Sn3O4 in P42/mbc, no. 135 by r2SCAN -> cell volume per atom 16.7 Å3/atom
ordered Cs0.5K0.5F in P4/mmm, no. 123 by PBEsol -> cell volume per atom 23.2 Å3/atom
CaCu5 in P6/mmm, no. 191 by PBEsol -> cell volume per atom 14.5 Å3/atom
cuprite Cu2O by rigid-ion Morse (force field) -> cell volume per atom 13.0 Å3/atom; vs measured: volume 12.97 Å³/atom (diffraction)